- Ba2In2O5 (#12), (001) surface, 11.9 Å thick film: HISS computed smallest direct gap 3.401 eV; vs lab value: Ba2In2O5 (Ima2): optical gap 2.94 eV (at an unstated temperature, by diffuse reflectance spectroscopy, on a polycrystal)
- Zr4CoPt (#124), (101) surface, 6.2 Å thick film: PBEsol density of states within about 0.2 eV of the Fermi level 1.205 states/eV per atom
- Sc6AlN7 (#166), C on the N site (C_N) (site 1 of 4), 14.3% C-doped: vdW-DF-cx computed gap between filled and empty levels 0.000 eV
- UAu2Al (#62), La on the U site (La_U), 1 of 8 replaced: PBEsol (remark: not the ground state) density of states within about 0.4 eV of the Fermi level 1.673 states/eV per atom, spin polarisation near the Fermi level 69.49 %, net spin moment of the cell 16.12 μB, largest spin moment on one atom 2.064 μB
- Pd4PtAg3 (#6): EAM (force field) shear modulus (Hill average) 44.27 GPa, Young's modulus (Hill average) 121.5 GPa, highest zone-centre vibration of the computed cell 205.1 cm⁻¹, energy of mixing from Pt5Ag3 and Pd5Ag3 in the Amm2 structure 8.751 meV/atom, Poisson's ratio (Hill average) 0.372, longitudinal speed of sound in a polycrystal 4.136 km/s
- Pb4CdTe5, (100) surface slab, slab thickness ca. 8 Å, Miller indices {322} referred to the underlying cubic lattice: HSE06 computed band gap 0.84 eV
- La2PtPd5 (#55), neutral La-on-Pd antisite defect (La_Pd) (site 3 of 3), 32-atom supercell, elemental reference states: r²SCAN+SOC (remark: doubtful: it includes the strain energy of another functional's geometry) formation energy 0.87 eV
- SrAg2GaGe (#107), Cu on the Ag site (Cu_Ag), 1 of 10 replaced: r²SCAN+SOC density of states within about 0.4 eV of the Fermi level 0.379 states/eV per atom